DFT results

With PBEsol, we obtain for VNb$_2$CN$_2$ (Amm2, orthorhombic) a cell volume per atom of 10.1 Å³ per atom.
With MACE-MPA-0 (machine-learned potential), we obtain for PbGe$_2$Si$_3$C$_6$ (P31m, trigonal) a cell volume per atom of 12.6 Å³ per atom.
In experiments on GaLaO3 (R-3c), the volume is 11.91 Å³/atom (diffraction). With PBE, we obtain for rhombohedral perovskite GaLaO$_3$ a cell volume per atom of 12.2 Å³ per atom.
With PBE, we obtain for Au$_3$InO$_2$ (Pmma, orthorhombic) a cell volume per atom of 20.1 Å³ per atom.
Calculations on NbLuO$_4$ (P2$_1$, monoclinic) with PBE yield a cell volume per atom of 11.8 Å³ per atom.
With vdW-DF, we obtain for Li4MgZnSiGeO8 (Pm) a cell volume per atom of 11.3 Å³ per atom.
Calculations on ordered CdTe$_{0.25}$Se$_{0.75}$ (P$\bar{4}$3m, cubic) with PBE yield a cell volume per atom of 31.4 Å³ per atom.
With PBE+D3(BJ), we obtain for WCu$_2$S$_2$Se$_2$ (Cmm2, orthorhombic) a cell volume per atom of 22.1 Å³ per atom.